First-principles data

| compound | space group | functional | result | measured |
|---|---|---|---|---|
| NbTe2 | Pa-3 | LDA | DOS within ~0.4 eV of EF 1.321 states/eV per atom | - |
| TaSi2 | #139 | GGA-PBEsol | DOS within ~0.2 eV of EF 0.278 states/eV per atom; average Fermi velocity 7.470 10⁵ m/s; shear modulus (VRH average) 148.6 GPa; polycrystalline Young's modulus (Hill) 354.3 GPa; c11 287.1 GPa; c12 150.3 GPa | TaSi2 (P6422): shear modulus 151 GPa (295 K, resonant ultrasound spectroscopy), Young's modulus 359 GPa (295 K, resonant ultrasound spectroscopy) |
| YAl3Sb4 | #25 | r²SCAN | ΔHf -0.15 eV atom⁻¹ | - |
| NaLaO2 | #166 | GGA-PBEsol | atomic volume 15.9 Å³/atom | - |